[MACE-MPA-0+D3(BJ) (machine-learned potential)] C3H5N3O8 (space group #36): lowest optical phonon at the zone centre (negative if imaginary) = 23.62 cm⁻¹
[PBEsol] chromium monoboride (space group #63), +4.5% shear strain between [001] and [010]: density of states within about 0.2 eV of the Fermi level = 0.668 states/eV per atom, mean Fermi velocity = 3.409 10⁵ m/s, energy relative to the unstrained cell = 12.40 meV/atom, shear stress = 10.75 GPa
[r2SCAN] strontium calcium yttrium telluride (SrCa2YTe4) (space group #10): density of states within about 0.2 eV of the Fermi level = 0.304 states/eV per atom, shear modulus (Hill average) = 27.32 GPa, Young's modulus (Hill average) = 67.89 GPa, Poisson's ratio (Hill average) = 0.242, longitudinal speed of sound in a polycrystal = 4.052 km/s, transverse speed of sound in a polycrystal = 2.363 km/s
[PBEsol] Sn3GeO8 (space group Immm), -2.4% biaxial strain in the (001) plane: theoretical band gap = 1.4 eV
[HSE06+D3(BJ)] HNiS2 (space group #31), on the lattice of HRhS2: theoretical band gap = 0.0 eV
[PBEsol] Mg-Pt-Al compound MgPt5Al2 (space group #139): volume = 15 Å³ per atom
[rVV10] Fe-Co-Pd-Ni compound Fe7Co3PdNi3 (space group #99), +5.4% shear strain between [001] and [100]: net magnetic moment = 1.8 μB per atom
[r2SCAN] gadolinium manganese ruthenium germanide (GdMnRuGe2) (space group #119), +3% biaxial strain in the (001) plane, other dimensions held: density of states within about 0.2 eV of the Fermi level = 0.295 states/eV per atom, spin polarisation near the Fermi level = -35.76 %, largest spin moment on one atom = 6.892 μB
[PBEsol+DMFT] Mn-Al compound MnAl12 (space group #204), -0.75% biaxial strain in the (001) plane: largest lasting moment of a d shell in the paramagnet = 0.194 μB, largest instantaneous moment of a d shell = 1.933 μB, mass enhancement of the quasiparticles = 1.082
[r2SCAN] NaAgZnSnS4 (space group #82), +3% biaxial strain in the (100) plane: volume = 24 Å³ per atom
[PBEsol] molybdenum chromium carbide (Mo2Cr3C2) (space group #12), -1.2% uniaxial strain along [100] (remark: doubtful: the average over energy may be far from the value at the Fermi level itself, and can even change the other way): density of states within about 0.2 eV of the Fermi level = 0.696 states/eV per atom
[PBEsol] Ag2ZnSnSeTe3 (space group #8): reflectance at 589 nm = 29.78 %, refractive index at 589 nm = 3.199, extinction coefficient at 589 nm = 0.769, refractive index at 193 nm = 1.384, extinction coefficient at 193 nm = 2.099
[HSE06+D3(BJ)] C2H2BClF3N (space group P-1), at 1 GPa: volume = 12 Å³ per atom [lab value: C2H2BClF3N (P-1) at ambient pressure: volume = 12.98 Å³/atom (173 K, diffraction)]
[SevenNet-l3i5 (machine-learned potential)] Ni-Ru-Cu compound NiRuCu3 (space group #44) (remark: without LO-TO splitting): highest zone-center phonon frequency = 242 cm⁻¹
[PBEsol+DMFT] Ru-Ir-Ni-Cu compound RuIrNi2Cu8 (space group #139): largest lasting moment of a d shell in the paramagnet = 0.376 μB, largest instantaneous moment of a d shell = 1.560 μB, mass enhancement of the quasiparticles = 1.335
[PBEsol] magnesium cerium nickel phosphide (MgCeNi2P2) (space group #164): elastic constant C33 = 82.59 GPa, elastic constant C44 = 63.09 GPa, Poisson's ratio (Hill average) = 0.277, longitudinal speed of sound in a polycrystal = 5.326 km/s, transverse speed of sound in a polycrystal = 2.957 km/s, elastic Debye temperature = 396.6 K
[CHGNet 0.3.0 (machine-learned potential)] strontium ruthenium iron oxide (SrRuFeO6) (space group #163), -4.5% biaxial strain in the (0001) plane: volume = 13 Å³ per atom
[r2SCAN+D3(BJ)] NbSeBr2 (space group C2): theoretical band gap = 1.1 eV
[r2SCAN] CrMoP2 (space group P-6m2), P-6m2 order with 6% unlike pairs: density of states within about 0.4 eV of the Fermi level = 0.488 states/eV per atom, energy relative to the P-6m2 order with 12% unlike pairs = 2.908 meV/atom
[PBEsol] magnesium nickel oxide (Mg3NiO4) (space group #65): shear modulus (Hill average) = 116.9 GPa, Young's modulus (Hill average) = 285.8 GPa, highest zone-centre vibration of the computed cell = 550.1 cm⁻¹, largest spin moment on one atom = 1.558 μB, Poisson's ratio (Hill average) = 0.222, longitudinal speed of sound in a polycrystal = 8.614 km/s
[TM] lanthanum scandium arsenide (LaSc3As4) (space group #65) (remark: doubtful: it includes the strain energy of another functional's geometry): formation energy = -1.4 eV per atom
[PBEsol] Ba-Zn-Al compound Ba2Zn7Al (space group #115) (remark: doubtful: the k-mesh, or the interpolation on it, may be too coarse): lattice constant a = 4.430 Å, lattice constant c = 10.80 Å
[PBEsol] magnesium lithium titanium sulfide (MgLi2TiS4) (space group #121): formation energy = -1.3 eV per atom
[r2SCAN] HfCuSn (space group Pnma): formation energy = -0.3 eV per atom
[r2SCAN] strontium copper oxide (Sr2Cu3O5) (space group #65), +2% biaxial strain in the (010) plane, other dimensions held: mean distance to the nearest neighbour = 2.057 Å, shortest distance from Sr to its first shell of neighbours = 2.642 Å, longest distance from Sr to its first shell of neighbours = 2.669 Å
[LDA] B2 NiMn (space group #221): orbital moment of the most magnetic element = 0.014 μB
[r2SCAN] Sc-Pd-Au-Ga compound Sc4PdAu2Ga (space group #166): theoretical band gap = 0.0 eV
[r2SCAN] Tl-Na-Bi compound TlNa2Bi (space group #59): formation energy = -0.4 eV per atom
[r2SCAN] gadolinium indium silicide (Gd3In3Si) (space group #44): volume = 26 Å³ per atom
[EV93] AgCdAsS4 (space group #82): theoretical band gap = 1.8 eV
[PET-OMAD-S (machine-learned potential)] KAsN2 (space group #227) (remark: without LO-TO splitting): highest zone-center phonon frequency = 1112 cm⁻¹
[evGW0@r2SCAN] Al2SiSe (space group #122), at 4 GPa: theoretical smallest direct gap = 2.035 eV